{"compound": "cubic ordered Mg2Si0.25Sn0.75", "space_group": "No. 221", "method": "DFT-PBEsol", "volume [Å³ per atom]": 24.4}
{"compound": "orthorhombic ordered SnS0.5Te0.5", "space_group": "No. 26", "method": "DFT (LDA)", "volume [Å³ per atom]": 26.9}
{"compound": "rhombohedral Ga4N3P", "space_group": "No. 160", "method": "DFT-PBEsol", "volume [Å³ per atom]": 13.3}
{"compound": "rhombohedral ordered In0.5Ga0.5F3", "space_group": "No. 148", "method": "DFT-PBEsol", "volume [Å³ per atom]": 13.3}
{"compound": "vacancy-ordered double perovskite rubidium hexabromopalladate", "method": "hybrid DFT (HSE06)", "volume [Å³ per atom]": 33.3, "experimental value": "volume 27.94 Å³/atom (diffraction)"}
{"compound": "triclinic AlGa5Sb4As2", "space_group": "No. 1", "method": "DFT-PBEsol", "volume [Å³ per atom]": 26.6}
{"compound": "monoclinic Al5CuNi2", "space_group": "No. 3", "method": "PET-OMat-S (machine-learned potential)", "volume [Å³ per atom]": 13.5}
{"compound": "Ba6As4BiSb", "space_group": "P31m", "method": "DFT-PBEsol", "volume [Å³ per atom]": 37.8}